DFT results

LAK predicts that BeHg3S2Se2 [Cmm2] has a V/N of 25.5 Å^3/atom. PET-MAD-S 1.6+D3(BJ) (machine-learned potential) predicts that HgGaCl4 [P-1] (at 4 GPa) has a V/N of 22.8 Å^3/atom. GGA-PBEsol gives IrGe4 (iridium germanide) [P3121] a V/N of 17.3 Å^3/atom. SevenNet-l3i5 (machine-learned potential) gives Hg2Mg2STe3 [R3m] a V/N of 33.1 Å^3/atom. r²SCAN predicts that CGeSi [I-4m2] (-1.5% biaxial strain in the (001) plane) has a V/N of 13.8 Å^3/atom. r2SCAN+D3(BJ) gives C9H8INO2S [P-1] a V/N of 11.9 Å^3/atom. As measured, C9H8INO2S (P-1) has a volume of 12.69 Å³/atom (298 K, diffraction). r²SCAN predicts that body-centered cubic Pd has a V/N of 15.1 Å^3/atom. In the lab, Pd (Fm-3m) shows a volume of 14.71 Å³/atom (diffraction). LDA gives MnNiSi [P63/mmc] a V/N of 10.7 Å^3/atom.